DFT results

layered perovskite LiLaTiO4 | PBE | unit cell dimension a 3.766 Å | length of lattice vector c 12.35 Å | mass per unit volume 4.885 g cm⁻³ | mean distance to the closest neighbouring atom 2.036 Å | shortest nearest-neighbor distance 1.788 Å; vs expt.: a = 3.772, c = 12.083 Å (diffraction)
NbVN2 (Pmm2, no. 25), substitutional Ta impurity at the vanadium site, on 1 of 8 sublattice sites | PBE | unit cell dimension a 2.790 Å | b-axis lattice constant 2.880 Å | length of lattice vector c 4.969 Å | mean dopant-site bond length (CN = 6) 2.172 Å | change in average atomic volume 1.522 %
cubic double perovskite barium yttrium tantalate, substitutional Mo impurity at the Ta site, on 1 of 4 sublattice sites | PBE | unit cell dimension a 8.513 Å | mean dopant-site bond length (CN = 6) 1.992 Å | change in average atomic volume -0.508 %
MgZnCl4 (C2/m) | PBE+D3(BJ) | unit cell dimension a 11.92 Å | b-axis lattice constant 3.589 Å | length of lattice vector c 6.211 Å | mass per unit volume 2.938 g cm⁻³ | mean distance to the closest neighbouring atom 2.480 Å | mean separation ⟨d⟩ between zinc and its 6 closest neighbors 2.476 Å